Calculated properties

FeSe (space group Fm$\bar{3}$m)
functional: r2SCAN+rVV10
remark: not the ground state
net magnetic moment μ: 1.8 μB per atom

Al$_3$Co$_3$Ni$_2$ (space group P4mm)
functional: GGA-PBEsol
net magnetic moment μ: 0.4 μB per atom

PdNi$_3$ (space group Pmm2)
functional: LDA
net magnetic moment μ: 0.5 μB per atom
experimental value: Ni0.75Pd0.25 (alloy, Fm-3m): saturation moment per atom 0.59 μB

KLaMoO4 (space group P4/nmm)
functional: AM05+U
net magnetic moment μ: 0.3 μB per atom

CoBr$_2$ (space group P$\bar{3}$m1)
functional: rVV10
net magnetic moment μ: 1.0 μB per atom

VTe2, sheet
functional: revPBE
net magnetic moment μ: 0.3 μB per atom

VAsBr, sheet, isotropic in-plane strain of +1%
functional: GGA-PBEsol
net magnetic moment μ: 0.2 μB per atom

SnMn$_3$As (space group R$\bar{3}$m)
functional: LDA
remark: not the ground state
net magnetic moment μ: 0.0 μB per atom

Al$_2$Fe$_2$BaO$_7$ (space group C2/c)
functional: PBE+U
net magnetic moment μ: 0.0 μB per atom

Ag6Ti2CrF18 (space group P-3m1)
functional: r²SCAN
net magnetic moment μ: 0.1 μB per atom

cubic antiperovskite ZnNi$_3$N, in the Ni$_3$ZnC lattice
functional: WC
net magnetic moment μ: 0.0 μB per atom

CuMn2S4 (space group Fd-3m), at 1.5 GPa
functional: r²SCAN
net magnetic moment μ: 1.0 μB per atom